Calculated properties

| formula | space group | case | functional | cell volume per atom [Å³ per atom] | experimental value |
|---|---|---|---|---|---|
| Si<sub>15</sub>CS<sub>32</sub> | I-4, #82 | - | B3LYP | 23 | - |
| Pd<sub>3</sub>Pt<sub>2</sub>Sb | Cmmm, #65 | - | r2SCAN meta-GGA | 16 | - |
| tetragonal tungsten monoboride | - | - | r2SCAN meta-GGA | 10 | volume 10.27 Å³/atom (diffraction) |
| IrSbSe<sub>4</sub> | P2<sub>1</sub>/m, #11 | - | r²SCAN+rVV10 | 26 | - |
| Sn8MoO12(SO4)7 | C2 | - | r²SCANh | 13 | - |
| LaPb2Bi2 | Cmcm | - | r²SCAN+rVV10 | 31 | - |
| LiSrN | Pnma, #62 | - | r²SCAN+rVV10 | 16 | - |
| ArRh34S30 | Pm-3m | no spin | r2SCAN meta-GGA | 15 | - |
| CuCrO<sub>2</sub> (copper(I) chromite) | R-3m, #166 | - | r²SCAN+U+rVV10 | 11 | volume 10.91 Å³/atom (diffraction) |
| MoRu<sub>3</sub> | P-6m2, #187 | - | r2SCAN meta-GGA | 14 | - |
| double perovskite Ba<sub>2</sub>ZnMoO<sub>6</sub> | - | - | HSE06 hybrid DFT | 13 | - |
| Ba<sub>6</sub>PtTi<sub>5</sub>O<sub>18</sub> | P3m1, #156 | - | HSE06 hybrid DFT | 13 | - |